B1 ZrN by PBEsol -> volume 11.8 Å³ per atom [experimental value: volume 11.99 Å³/atom (diffraction)]